1. WP in P63/mmc: PBEsol volume 14 Å³/atom [experiment: WP (Pnma): volume = 14.39 Å³/atom (diffraction)]